Simulation summary

| Crystal | Symmetry | System | expt. | Theory | Remark | Result |
|---|---|---|---|---|---|---|
| Pb2SnTiO6 | R3m | (0001) plane strained biaxially by +1% | - | PBE | - | strain energy per atom 2.092 meV per atom; half-trace of the in-plane stress tensor (compression negative) 2.726 GPa |
| CdHfP2 | R3m | P = 1 GPa | - | PBE | - | unit cell dimension a 4.251 Å; lattice parameter c 19.45 Å; crystal density 5.773 g/cm^3; average nearest-neighbor distance ⟨d_NN⟩ 2.477 Å |
| rock-salt MgS | Fm-3m | +1.5% biaxial strain in the (111) plane | - | RPBE | - | calculated direct gap E_g,dir 3.613 eV |
| LiFeNb2O6 | Pmm2 | at 8 GPa | - | PBEsol | - | volume 10.6 Å³/atom |
| InY2AlN4 | P-4m2 | +1% uniaxial strain along [100] | - | r²SCAN | - | volume 14.9 Å³/atom |
| ZnGeO3 | C2/m | - | - | LDA | doubtful: it includes the strain energy of another functional's geometry | ΔE_f -1.86 eV atom⁻¹ |
| Zr2PtSe6 | - | nanosheet, at the lattice parameters of HfZr2Se6 | - | HSE06 | - | ionisation energy 5.98 eV |
| CrSb2 | Pnn2 | - | CrSb2 (orthorhombic marcasite, Pnnm): ordered moment 1.9 μB (for Cr, neutron diffraction) | optB86b-vdW | - | density of states within about 0.4 eV of the Fermi energy 0.362 states/eV per atom; largest on-site spin moment 2.433 μB |
| Sr2InTaO6 | C2/m | - | Sr2InTaO6 (P21/c): band gap 3.84 eV (powder, diffuse reflectance) | HSE06@PBE | - | calculated band gap 5.64 eV |
| ordered W0.5Mo0.5 | Cmm2 | - | - | WC | - | density of states within about 0.2 eV of the Fermi energy 0.517 states/eV per atom |
| AsSbSeTe2 | R3m | - | - | SevenNet-l3i5 (machine-learned potential) | doubtful: it includes the strain energy of another functional's geometry | ΔE_f -0.10 eV atom⁻¹ |
| RuNiSi4 | R-3m | - | - | PBEsol | - | density of states within about 0.2 eV of the Fermi energy 0.349 states/eV per atom; G_H 40.71 GPa; Hill Young's modulus E_H 112.9 GPa; elastic constant C11 211.8 GPa; elastic constant C12 134.6 GPa; elastic constant C13 137.5 GPa |
| BeZn3O4 | P3m1 | - | - | HSE06@PBE | - | calculated direct gap E_g,dir 3.147 eV |
| PtNi3GeSi3 | Pm | (001) plane strained biaxially by -0.8% | - | rVV10 | - | volume 13.7 Å³/atom |
| Ni2CuSn | F-43m | - | - | SCAN | - | density of states within about 0.2 eV of the Fermi energy 0.530 states/eV per atom; mean carrier speed at the Fermi energy 6.438 10⁵ m/s |
| YTaO4 | P-4m2 | P = 4.5 GPa | YTaO4 (C2/c) at ambient pressure: band gap 5.0 eV (transmittance) | HSE06@PBE | - | calculated direct gap E_g,dir 4.809 eV |